First-principles data

r²SCAN predicts that LaLu5Al2O12 in Cm has a volume of 12.9 Å³ per atom.
PET-MAD-S 1.6 (machine-learned potential) gives B2 CdAu in Pm-3m (under biaxial strain of +2.4% in the (001) plane, other dimensions fixed) an energy relative to the unstrained cell of 12.70 meV/atom and a mean in-plane stress, positive in tension of 4.297 GPa.
r²SCAN predicts that B-Ta2O5 in C2/c (+1.5% biaxial strain in the (010) plane) has a lattice constant a of 13.05 Å, a lattice constant b of 4.811 Å, a lattice constant c of 5.620 Å, a density of 8.566 g/cm³, a mean distance to the nearest neighbour of 1.900 Å and a shortest distance from O to its first shell of neighbours of 1.847 Å. Experiment gives Ta2O5 (C2/c) a = 12.785, b = 4.854, c = 5.528 Å (X-ray powder diffraction, on the paper's own axes). Experiment gives unstrained Ta2O5 (phase not stated) a density of 8.2 g/cm³ (printed as specific gravity).
GGA-PBE gives gamma-copper(I) bromide a bulk modulus of 43 GPa. Experiment gives it a bulk modulus of 38.7 GPa.
HSE predicts that AlGaN2 in P3m1 (uniaxial strain ∥ [11-20]: +2%, transverse dimensions constant) has a computed band gap of 4.03 eV.
DFT-LDA predicts that barium hydride iodide in P4/nmm (+1.12% shear deformation between [100] and [001]) has a mean distance to the nearest neighbour of 2.893 Å, a shortest distance from H to its first shell of neighbours of 2.640 Å and a longest distance from H to its first shell of neighbours of 2.650 Å.
GGA-PBEsol gives Cs2AgYCl6 in Fm-3m a mean electron mass of 0.37 electron masses.
SevenNet-l3i5 (machine-learned potential) gives Sn4STe3 in Pm a lowest optical phonon at the zone centre (negative if imaginary) of 34.20 cm⁻¹.
DFT-LDA gives cubic zirconium nitride (biaxially strained by +1.6% in the (001) plane) a density of states within about 0.2 eV of the Fermi level of 0.337 states/eV per atom and a mean Fermi velocity of 9.985 10⁵ m/s.
GGA-PBE predicts that PtPdSi4 in R-3m (+3% shear strain between [1-100] and [0001]) (remark: doubtful) has an energy relative to the unstrained cell of -0.739 meV/atom.
PET-OMat-S (machine-learned potential) predicts that Pt2Co3Re3 in P-6m2 has a lowest optical phonon at the zone centre (negative if imaginary) of 78.28 cm⁻¹.
GGA-PBEsol predicts that Ge3SiO8 in C2/m (+1.5% shear strain between [100] and [010]) has a mean electron mass of 0.29 electron masses.
GGA-PBEsol predicts that cadmium sulfide in P6_3mc has a volume of 24.7 Å³ per atom. When CdS (F-43m) is measured, the volume is 24.81 Å³/atom (diffraction).
GGA-PBE predicts that Nb2ZrHfO8 in P-4m2 (biaxially strained by -1.5% in the (001) plane) has an energy relative to the unstrained cell of 9.300 meV/atom and a mean in-plane stress, positive in tension of -8.737 GPa.
GGA-PBE predicts that Ti3SiO8 in C2/m (remark: doubtful) has a mean electron mass of 0.92 electron masses.
DFT-LDA predicts that antifluorite Mg2Sn in Fm-3m (at 1.5 GPa) has a volume of 24.3 Å³ per atom. Measurements on Mg2Sn (Fm-3m) at ambient pressure find a volume of 25.73 Å³/atom (diffraction).
PET-OMat-S (machine-learned potential) predicts that MgCdZn2O4 in Amm2 has a volume of 14.0 Å³ per atom.
GGA-PBEsol gives monoclinic AlGaO3 in C2/m (ε_[100] = +0.8%, uniaxial) a mean electron mass of 0.31 electron masses.
GGA-PBE gives L12 Ga3Lu a volume of 18.8 Å³ per atom. Experimentally, it has a volume of 18.11 Å³/atom (diffraction).
vdW-DF-cx predicts that Co2Al5 in P63/mmc (+3% biaxial strain in the (0001) plane) has a density of states within about 0.4 eV of the Fermi level of 0.329 states/eV per atom.
r²SCAN gives B2 ZrCu (ε_[110] = -0.8%, uniaxial) a density of states within about 0.2 eV of the Fermi level of 1.336 states/eV per atom, a mean Fermi velocity of 3.043 10⁵ m/s and a largest spin moment on one atom of 0.001 μB.
PBE+D3(BJ) predicts that B1 zinc oxide has a volume of 9.9 Å³ per atom. In experiments on ZnO (P63mc), the volume is 11.90 Å³/atom (293 K, diffraction).
r²SCAN gives CuAu-type InGaP2 (at a pressure of 1.5 GPa) a lattice constant a of 3.977 Å, a lattice constant c of 5.682 Å, a density of 4.553 g/cm³ and a mean distance to the nearest neighbour of 2.410 Å.
MACE-MPA-0 (machine-learned potential) predicts that Mn2CoNiSb2 in R3m (remark: without LO-TO splitting) has a top optical phonon of 223 cm⁻¹.
GGA-PBEsol predicts that Ni2LaSi2 in I4/mmm has a volume of 15.9 Å³ per atom.
rev-vdW-DF2 predicts that SnGe3Se4 in Pm (+1.5% biaxial strain in the (001) plane) has a lattice constant a of 4.488 Å, a lattice constant b of 4.019 Å, a lattice constant c of 11.09 Å, a density of 5.420 g/cm³, a mean distance to the nearest neighbour of 2.618 Å and a shortest distance from Sn to its first shell of neighbours of 2.797 Å.
rev-vdW-DF2 gives Al2B4N3As3 in P3m1 a density of states within about 0.4 eV of the Fermi level of 0.285 states/eV per atom.
PBE+U predicts that MnBa4O5 in I4/m has a lattice constant a of 8.433 Å and a lattice constant c of 5.475 Å.
PBE+U predicts that BiMnTl4F9 in Pmc2_1 has a largest spin moment on one atom of 4.670 μB.
PBE+U predicts that CrNaCsF6 in Imma has a net moment of 0.00 μB per atom.
GGA-PBE gives ScSbGe2Te2 in P4mm (under biaxial strain of +1% in the (001) plane, other dimensions fixed) (remark: doubtful) a density of states within about 0.2 eV of the Fermi level of 0.502 states/eV per atom.
GGA-PBEsol gives SrHfN2 in P4/nmm (at 20 GPa) a volume of 14.4 Å³ per atom.